DFT results

Formula & Space group & System & Functional & Remark & Result & measured \\
\hline
AsNS2F6 & C2/m, #12 & under an applied pressure of 1.5 GPa & HSE06+D3(BJ) & - & calculated lowest direct bandgap 3.301 eV & - \\
GeSn2 & P3m1 & +4.5% uniaxial strain along [0001] & SevenNet-0 (machine-learned potential) & - & strain energy per atom 6.482 meV/atom; applied uniaxial stress (σ > 0 for tension) 1.417 GPa & - \\
TlTeO3F & P2_1/m, #11 & - & DFT-PBEsol & - & E_f -1.10 eV per atom & - \\
GaBr2I & P6_3/mmc, #194 & - & DFT-HSE06 & doubtful: it relaxed to a cell whose proportions differ from the given one's by over 8% & calculated lowest direct bandgap 2.388 eV; hole conductivity effective mass (directional harmonic mean) 1.172 m_e & - \\
Ta2Ti3Mn & R-3m, #166 & - & DFT-HSE06 & without LO-TO splitting & top zone-centre optical mode 350 1/cm & - \\
B3PAsSb & Imm2, #44 & - & WC & - & average volume per atom 14.2 Å3/atom & - \\
KRbBi2S4 & C2, #5 & - & AM05 & - & electron band mass 0.48 m_e & - \\
K2CdGeSe4 & I-42m & - & optB88-vdW & - & average volume per atom 27.6 Å3/atom & - \\
Mo2SSe2Te & Pm, #6 & +2% equibiaxial strain in (001), other strain components zero & HSE06+D3 & - & nearest-neighbor distance averaged over all atoms 2.493 angstrom; shortest Se–X distance (X in the first shell) 2.517 angstrom; longest Se bond length in the first coordination shell 2.535 angstrom & - \\
Si & C2/m & - & PET-OMat-S (machine-learned potential) & - & average volume per atom 21.2 Å3/atom & Si (Fd-3m): volume = 20.02 Å³/atom (298 K, diffraction) \\
Ta2MoSe4Te2 & P3m1, #156 & - & r2SCAN+rVV10 & - & E_f -0.71 eV per atom & - \\
BeHgZn2S4 & R3m, #160 & [1-100] axis strained uniaxially by +1.5% & DD-RSH-CAM & - & calculated lowest direct bandgap 2.453 eV & - \\
NiTe & R-3m & +1% uniaxial strain along [1-100] & HSE06+D3(BJ) & - & calculated VBM–CBM gap 0.00 eV & - \\
orthorhombic ZnSiN2 & Pna2_1, #33 & (001) plane strained biaxially by -1% & DFT-r2SCAN & - & strain energy per atom 3.149 meV/atom; half-trace of the in-plane stress tensor (compression negative) -4.991 GPa & - \\
C54 TiSi2 & - & [100] axis strained uniaxially by -1.2% & HSEsol & - & softest optical mode frequency at q = 0 (negative if unstable) 202.4 1/cm & - \\
Sr2BaGa & P4mm & - & MS1 & - & density of electronic states g(E) within roughly 0.2 eV on either side of the Fermi level 0.701 states/eV per atom; average band velocity magnitude at E_F 3.351 10⁵ m/s & - \\